{"compound": "rutile SnO2", "space_group": "P42/mnm", "system": "-2% uniaxial strain along [001]", "method": "DFT (PBEsol)", "mean transverse strain [%]": 0.748}
{"compound": "Mg3SnZr2O9", "space_group": "Cmmm", "system": "12 GPa", "method": "r2SCAN meta-GGA", "lattice constant a [Å]": 5.788, "lattice constant b [Å]": 16.72, "lattice constant c [Å]": 3.828, "density [g/cm³]": 4.643, "mean distance to the nearest neighbour [Å]": 2.002, "mean distance from the Mg site to its first shell of neighbours [Å]": 2.270}
{"compound": "TaNi2", "space_group": "I4/mmm", "system": "at 3 GPa", "method": "DFT (PBE)", "resistivity times mean free path, ρλ (in the basal plane) [10⁻¹⁶ Ω m²]": 12.40, "resistivity times mean free path, ρλ (along c) [10⁻¹⁶ Ω m²]": 15.28}
{"compound": "ordered Ga0.5Al0.5", "space_group": "Cm", "method": "WC", "volume [Å³ per atom]": 17.0}
{"compound": "Hf3Ni7C2", "space_group": "P6_3/mmc", "method": "DFT (PBE)", "volume [Å³ per atom]": 12.0}
{"compound": "Zr2CN", "space_group": "P4/mmm", "system": "-1.2% equibiaxial strain in (001)", "method": "DFT (PBE)", "volume [Å³ per atom]": 12.4}
{"compound": "LaYO3", "space_group": "P3m1", "method": "DFT (PBE)", "calculated smallest direct gap [eV]": 4.438}
{"compound": "ordered Hf0.75Zr0.25O2", "space_group": "P-42m", "system": "+0.5% equibiaxial strain in (001)", "method": "DFT (PBEsol)", "remark": "doubtful", "hole mass (harmonic mean over directions) [m_e]": 1.574}
{"compound": "ZrVC2", "space_group": "R-3m", "system": "-3.6% uniaxial strain along [11-20]", "method": "DFT (PBE)", "volume [Å³ per atom]": 10.7}
{"compound": "FeVN2Cl2", "space_group": "P-6m2", "system": "uniaxially strained by +2% along [1-100]", "method": "rev-vdW-DF2", "lattice constant a [Å]": 3.214, "lattice constant c [Å]": 10.50, "density [g/cm³]": 3.688, "mean distance to the nearest neighbour [Å]": 2.043, "shortest distance from Fe to its first shell of neighbours [Å]": 2.416, "longest distance from Fe to its first shell of neighbours [Å]": 2.428}
{"compound": "YVAl6", "space_group": "Cmcm", "system": "Amm2 order with 100% unlike pairs", "method": "DFT (PBEsol)", "formation energy [eV per atom]": -0.22}
{"compound": "ordered Mg0.25Zn0.75O", "space_group": "P3m1", "system": "uniaxially strained by +2% along [0001]", "method": "DFT (PBEsol)", "lattice constant a [Å]": 3.231, "lattice constant c [Å]": 10.57, "density [g/cm³]": 4.942, "mean distance to the nearest neighbour [Å]": 1.977, "shortest distance from Mg to its first shell of neighbours [Å]": 1.964, "longest distance from Mg to its first shell of neighbours [Å]": 1.993}
{"compound": "ScIrSi3", "space_group": "I4mm", "method": "DFT-LDA", "remark": "doubtful: it includes the strain energy of another functional's geometry", "formation energy [eV per atom]": -0.66}
{"compound": "Co6GeSi5", "space_group": "Pmm2", "method": "CHGNet 0.3.0 (machine-learned potential)", "remark": "doubtful: it relaxed to a cell whose proportions differ from the given one's by over 8%", "volume [Å³ per atom]": 12.0}
{"compound": "GaBP2", "space_group": "P3m1", "system": "+1% uniaxial strain along [0001]", "method": "SCAN", "volume [Å³ per atom]": 16.0}
{"compound": "Pb4SSeTe2", "space_group": "C2/m", "system": "uniaxially strained by +1.5% along [100]", "method": "GFN1-xTB (tight binding)", "energy relative to the unstrained cell [meV/atom]": 0.964, "uniaxial stress, positive in tension [GPa]": 0.781}
{"compound": "MgHfN2", "space_group": "I-42d", "method": "HSE06@PBE", "calculated smallest direct gap [eV]": 3.832}
{"compound": "KAgBr3", "space_group": "R3c", "method": "HSE06 hybrid DFT", "calculated band gap [eV]": 0.00}
{"compound": "Na2LaYO4", "space_group": "C2/m", "system": "uniaxially strained by -1% along [100]", "method": "r2SCAN meta-GGA", "remark": "doubtful", "mean electron effective mass [electron masses]": 1.10}
{"compound": "ordered In0.75Ga0.25Se", "space_group": "P3m1", "method": "PBE+D3(BJ)", "hole mass (harmonic mean over directions) [m_e]": 0.130}
{"compound": "ZrSi3O8", "space_group": "Pm", "method": "rSCAN", "calculated band gap [eV]": 4.52}
{"compound": "Co3NiSi8", "space_group": "C2/m", "system": "under uniaxial strain of +2% in the [100] direction, other dimensions fixed", "method": "DFT (PBE)", "mean distance to the nearest neighbour [Å]": 2.327, "shortest distance from Si to its first shell of neighbours [Å]": 2.321, "longest distance from Si to its first shell of neighbours [Å]": 2.378}
{"compound": "SiSn", "space_group": "P3m1", "method": "DFT (PBEsol)", "volume [Å³ per atom]": 26.8}
{"compound": "SbTaCl8", "space_group": "P2", "method": "DFT-LDA", "remark": "doubtful", "mean electron effective mass [electron masses]": 1.76}
{"compound": "MoSnS2Te2", "system": "sheet", "method": "PBE+rVV10L", "remark": "doubtful", "work function [eV]": 4.69}
{"compound": "AgInTe2", "space_group": "R3m", "system": "-0.8% equibiaxial strain in (11-20)", "method": "DFT (PBEsol)", "density of states within about 0.2 eV of the Fermi level [states/eV per atom]": 0.470, "mean Fermi velocity [10⁵ m/s]": 6.164, "energy relative to the unstrained cell [meV/atom]": 0.374, "mean in-plane stress, positive in tension [GPa]": -0.353}
{"compound": "Bi2Sb2P3I3", "space_group": "Cm", "method": "PBE+D3(BJ)", "formation energy [eV per atom]": 0.03}
{"compound": "SrCu2O2", "space_group": "I4_1/amd", "system": "+2% equibiaxial strain in (001)", "method": "DFT (PBE)", "strain normal to the (001) plane [%]": -1.389}
{"compound": "ZrLiPb2", "space_group": "P4/nmm", "method": "vdW-DF-cx", "volume [Å³ per atom]": 22.6}
{"compound": "Cd4S2TeSe", "space_group": "Amm2", "method": "r2SCAN meta-GGA", "mean electron effective mass [electron masses]": 0.11}
{"compound": "NbW2MoSi8", "space_group": "P2/m", "system": "-0.5% biaxial strain in the (010) plane", "method": "PET-OMAD-S (machine-learned potential)", "energy relative to the unstrained cell [meV/atom]": 1.003, "mean in-plane stress, positive in tension [GPa]": -2.281}
{"compound": "hexagonal MoP", "system": "uniaxially strained by +3.6% along [11-20]", "method": "PET-OMat-S (machine-learned potential)", "volume [Å³ per atom]": 14.8, "experiment": "unstrained MoP (P-6m2): volume 14.35 Å³/atom (diffraction)"}